cubic ordered ScAl$_{0.5}$In$_{0.5}$ [#225] by hybrid DFT (HSE06) => volume 21 Å³ per atom
rhombohedral InCuSe$_{2}$ [#166] by rev-vdW-DF2 (remark: without LO-TO splitting) => top optical phonon 296 cm⁻¹ [measured: InCuSe2 (I-42d): highest zone-centre phonon = 212 cm⁻¹ (unpolarised far-infrared reflectivity)]
monoclinic Hf$_{2}$N$_{2}$AtBr [#15] by r²SCAN+D3(BJ) => mean electron mass 0.45 electron masses
monoclinic TiAlTa$_{2}$C$_{4}$ [#10] by rVV10 => energy of formation -0.4 eV per atom
ScInS2 [R-3m], -1% biaxial strain in the (0001) plane by hybrid DFT (HSE06) => calculated smallest direct gap 2.101 eV, energy relative to the unstrained cell 1.755 meV/atom, mean in-plane stress, positive in tension -1.122 GPa
hexagonal Zr$_{4}$Al$_{5}$B$_{3}$ [#187] by HSE12s => volume 15 Å³ per atom
D03 Mg$_{3}$La by PET-OMAD-S (machine-learned potential) => bulk modulus 35 GPa
In4Se5S [Cm], -2.4% uniaxial strain along [010] by r²SCAN+D3(BJ) => longest distance from Se to its first shell of neighbours 2.792 Å, mean transverse strain 0.663 %